Simulation summary

Q: What does PET-OMat-S (machine-learned potential) give for FeV2InN in P4/mmm (on the lattice of FeCo2InN)?
A: The elastic constant C44 is 121.0 GPa, the Poisson's ratio (Hill average) is 0.321, the longitudinal speed of sound in a polycrystal is 6.986 km/s, the transverse speed of sound in a polycrystal is 3.587 km/s and the elastic Debye temperature is 530.8 K.

Task: estimate the GGA-PBEsol result for rhombohedral YAuTe2 in R-3m.
Answer: formation energy -0.66 eV/atom

Q: What does r²SCAN give for monoclinic Sn4PbHgSe6 in C2/m?
A: The reflectance at 589 nm is 54.54 %, the refractive index at 589 nm is 4.937, the extinction coefficient at 589 nm is 2.862, the refractive index at 193 nm is 0.936 and the extinction coefficient at 193 nm is 1.538.

Task: estimate the GGA-PBEsol result for tetragonal NbCo2Pt in P4/mmm.
Answer: density of states within about 0.2 eV of the Fermi level 0.542 states/eV per atom, mean Fermi velocity 3.058 10⁵ m/s, spin polarisation near the Fermi level -34.04 %, shear modulus (Hill average) 147.4 GPa, Young's modulus (Hill average) 373.4 GPa and elastic constant C11 429.3 GPa

Q: What does r²SCAN give for magnetite (Fe3O4) in Fd-3m (+3% shear strain between [110] and [001])?
A: The magnetic moment is 0.57 μB/atom.
In experiments on unstrained Fe3O4 (inverse spinel, Fd-3m), the saturation moment per atom is 0.586 μB (low temperature).

Task: estimate the r²SCAN result for Ti2Fe3Al in P4/mmm (+1% uniaxial strain along [001]).
Answer: lattice constant a 2.908 Å, lattice constant c 8.760 Å, density 6.506 g/cm³, mean distance to the nearest neighbour 2.510 Å, shortest distance from Al to its first shell of neighbours 2.519 Å and longest distance from Al to its first shell of neighbours 2.908 Å

Task: estimate the GGA-PBEsol result for tetragonal ScVCu4Ga2 in P4/mmm (remark: not the ground state).
Answer: reflectance at 589 nm 59.90 %, refractive index at 589 nm 3.087, extinction coefficient at 589 nm 3.753, refractive index at 193 nm 1.161 and extinction coefficient at 193 nm 2.468

Task: estimate the r²SCAN result for corundum-type V2O3 in R-3c (+1% biaxial strain in the (11-20) plane).
Answer: strain normal to the (11-20) plane -1.451 %

Q: What does GGA-PBEsol give for orthorhombic La2CuN3 in Immm (biaxial ε∥ = +1.2%, (100) plane)?
A: The magnetic moment is 0.04 μB/atom.

Q: What does SevenNet-l3i5 (machine-learned potential) give for orthorhombic MgPbS2 in Pmc21?
A: The lowest optical phonon at the zone centre (negative if imaginary) is 21.41 cm⁻¹.

Q: What does r²SCAN give for C4H10Cl2N6O4Zn in P21/c (at 2 GPa)?
A: The volume is 9.5 Å³/atom.
In experiments on C4H10Cl2N6O4Zn (P21/c) at ambient pressure, the volume is 10.23 Å³/atom (diffraction).

Task: estimate the LAK result for Si4Ge3Sn in Cmm2 (remark: doubtful).
Answer: extinction coefficient at 589 nm 0.256

Task: estimate the r²SCAN result for orthorhombic MnBAsO in Pmc21 (P = 12 GPa).
Answer: largest spin moment on one atom 3.462 μB

Q: What does DFT-LDA give for LiYI4 in P-1 (remark: doubtful: it includes the strain energy of another functional's geometry)?
A: The energy relative to the P2/m order is -6.774 meV/atom.

Q: What does r²SCAN give for tetragonal Ti4CrMoCo2 in P4/mmm?
A: The density of states within about 0.2 eV of the Fermi level is 0.753 states/eV per atom, the spin polarisation near the Fermi level is -20.92 %, the shear modulus (Hill average) is 72.17 GPa, the Young's modulus (Hill average) is 185.0 GPa, the elastic constant C11 is 232.7 GPa and the elastic constant C12 is 106.9 GPa.

Task: estimate the rVV10 result for tetragonal Hf2TiRu in P4/mmm (biaxial ε∥ = -1.5%, (001) plane).
Answer: density of states within about 0.2 eV of the Fermi level 1.210 states/eV per atom and mean Fermi velocity 2.975 10⁵ m/s

Q: What does optB88-vdW give for cubic Ag2CuSn in Fm-3m (P = 4 GPa)?
A: The calculated band gap is 0.00 eV.

Q: What does WC give for cubic manganese aluminum (MnAl) in Pm-3m (+0.75% uniaxial deformation along [111])?
A: The magnetic moment is 0.94 μB/atom.

Q: What does evGW@r2SCAN give for orthorhombic Ga5N2P2As in Imm2 (-2% uniaxial deformation along [010])?
A: The calculated band gap is 1.38 eV.

Q: What does r²SCAN give for hexagonal Hf6FeGa2 in P-62m (P = 8 GPa)?
A: The lattice constant a is 7.582 Å, the lattice constant c is 3.242 Å, the density is 13.03 g/cm³, the mean distance to the nearest neighbour is 2.683 Å and the mean distance from the Fe site to its 6 nearest neighbours is 2.500 Å.

Task: estimate the TASK result for In2AlAs2Sb in P-3m1 (on the lattice of In2AlP2Sb).
Answer: calculated band gap 0.00 eV

Task: estimate the MVS result for Pd3Fe7 in C2/m (spins ferromagnetic).
Answer: density of states within about 0.4 eV of the Fermi level 0.801 states/eV per atom, spin polarisation near the Fermi level -70.14 % and largest spin moment on one atom 3.146 μB

Task: estimate the r²SCAN result for tetragonal Pb2SnZnTe4 in P4/mmm (P = 2 GPa).
Answer: density of states within about 0.2 eV of the Fermi level 0.158 states/eV per atom

Task: estimate the HSE result for cubic KLaZrTiO6 in F-43m.
Answer: calculated band gap 3.80 eV